Simulation summary

1. Ag5Sr3 (R-3m): r2SCAN+rVV10 ΔE_f -0.22 eV/atom
2. BaKO6ScW (P4_2/mmc): r²SCAN net magnetic moment μ 0.00 Bohr magnetons per atom
3. Al6Co5Mn (Cmmm): r²SCAN net magnetic moment μ 0.14 Bohr magnetons per atom
4. CuMg2RhSb2 (P-4m2), neutral missing Cu atom (VCu), under copper-rich conditions: r²SCAN formation energy E_f 0.38 eV
5. AlRh2Tl (P4/mmm): r2SCAN, harmonic lowest zone-centre optical mode frequency calculated with r2SCAN (negative if imaginary) 78 cm^-1, r2SCAN wavenumber of the highest optical mode at Γ excluding the non-analytical term 331 cm^-1, lowest cell-doubling phonon frequency (r2SCAN, negative if imaginary) 42 cm^-1, largest imaginary phonon frequency (r2SCAN, given as negative, 0 if none) 0 cm^-1, highest phonon frequency calculated with r2SCAN 352 cm^-1, ⟨ω_ph⟩ (r2SCAN) 164 cm^-1
6. Lu2Mg3O6 (Fddd), ion: Cu, by: interstitial, directions: 1: r2SCAN (on a learned potential's structures, which DFT didn't relax again where its forces were small, with any size correction from that potential's own relaxations) interstitial Cu migration barrier along the lowest-energy path 4.06 eV
7. C5Hf5N5Sc2Zr3 (P2/c): r²SCAN net magnetic moment μ 0.00 Bohr magnetons per atom
8. GeLa3Te2 (I4/mmm): r2SCAN+rVV10 modulus of elasticity in shear 31 GPa, E 79 GPa
9. AlInS2 (I4/mcm): r2SCAN+rVV10 crystal density 3.76 g cm⁻³, formation energy ΔE_cp relative to the most competing phases 80 meV atom⁻¹, cohesion energy 4.07 eV/atom
10. MnNiSn (Cmcm): r²SCAN average volume per atom 15.4 Å³ per atom
11. HfLi2O4V (I-4m2): r2SCAN+U ΔE_f -2.84 eV/atom
12. Br2Ge2I2PdTe2 (P-3m1): rev-vdW-DF2 average volume per atom 30.4 Å³ per atom
13. CrHf2N4 (Fd-3m), neutral missing N atom (VN), under nitrogen-rich conditions: r²SCAN formation energy E_f 0.84 eV
14. CaGe3Tb (Pmmn): r²SCAN crystal density 6.13 g cm⁻³, total density of states (TDOS) at E_F 0.26 per eV per atom
15. MgO4SiZn (Pnma): HSE06 theoretical minimum vertical gap between the valence and conduction bands 5.21 eV, crystal density 4.10 g cm⁻³, formation energy ΔE_cp relative to the most competing phases 39 meV atom⁻¹
16. N3PaSr2 (C2/m): HSE06 theoretical minimum vertical gap between the valence and conduction bands 2.46 eV, theoretical fundamental gap including spin–orbit effects 2.21 eV
17. Ir3P2Rh (I4_1md): r²SCAN net magnetic moment μ 0.00 Bohr magnetons per atom
18. CaSe2Tl2 (P-3m1): HSE06 theoretical band-gap energy 1.21 eV
19. AgInMg2S4 (Pmn2_1): r²SCAN ΔE_f -1.11 eV/atom
20. lithium zirconate (Cmmm): HSE06 theoretical minimum vertical gap between the valence and conduction bands 5.81 eV, theoretical fundamental gap including spin–orbit effects 5.12 eV; vs experimental value: Li2ZrO3 (C2/c): smallest direct gap 5.5 eV (powder, UV-vis diffuse reflectance)
21. Al4Co2FeMn (R-3m): r²SCAN highest magnetic moment on any atom 3.23 Bohr magnetons, magnetic polarization J 0.03 T, spin polarization ratio at the Fermi energy (absolute value) 8 %, energy change from FM to the most stable non-FM ordering -15 meV per magnetic atom
22. cobalt diantimonide(110) (P2_12_12), non-spin-polarized: r²SCAN specific surface energy 1.11 J m-2
23. NiIrGe2 (P21), (100) surface: RPA, on RPBE's structures RPA adsorption energy of H 0.00 eV
24. KMg3AlGe3O10(OH)F (P1): r²SCAN net magnetic moment μ 0.00 Bohr magnetons per atom
25. As3MnO20V4(001) (P-4): HSE06, as a correction to r2SCAN+rVV10 HSE06-calculated ionization energy (IE) 9.09 eV, E_vac − E_CBM (HSE06, most stable face) 6.36 eV
26. Al3O6V (P-1): r2SCAN+U net magnetic moment μ 0.00 Bohr magnetons per atom
27. AgVTeO5 (P21/c): r2SCAN+rVV10 crystal density 5.65 g cm⁻³, formation energy ΔE_cp relative to the most competing phases 3 meV atom⁻¹, cohesion energy 4.70 eV/atom
28. Co4NiTe10(010) (Pnnm): r²SCAN DFT-r2SCAN adsorption energy of atomic fluorine 0.04 eV
29. AsCaMg2P (Pnma): r²SCAN ΔE_f -0.99 eV/atom
30. KBaCa3Co8GaGe7 (I4mm): HSE06 theoretical band-gap energy 0.00 eV
31. ClF15Pd7Sr (R3), element: Pd: r2SCAN+U+V average Hubbard interaction ⟨U⟩ by the linear-response (LR) method at the r2SCAN level 4.64 eV, average metal–ligand intersite Hubbard V from linear response (r2SCAN) 1.03 eV
32. Mg15O16Zn(100) (F-43m): r²SCAN (remark: perhaps lowered by a distortion) specific surface energy 0.76 J m-2